{"compound": "orthorhombic Ag2Nb(S2)(P2S6)", "space_group": "No. 62", "system": "at the r²SCAN equilibrium geometry", "method": "PBE0", "computed Eg^dir [eV]": 3.43}
{"compound": "B2 FeAl", "method": "r2SCAN+rVV10", "V/N [Å³/atom]": 12, "measured": "volume 12.32 Å³/atom (diffraction)"}
{"compound": "tetragonal WOCl4", "space_group": "No. 79", "method": "vdW-DF3-opt2", "remark": "without LO-TO splitting", "highest optical phonon frequency at Γ [cm-1]": 768}
{"compound": "zircon-type YAsO4", "method": "r2SCAN+D3", "unit-cell edge length a [angstrom]": 7.044, "c [angstrom]": 6.287, "measured": "a = 7.046, c = 6.289 Å (single crystal, single-crystal X-ray diffraction)"}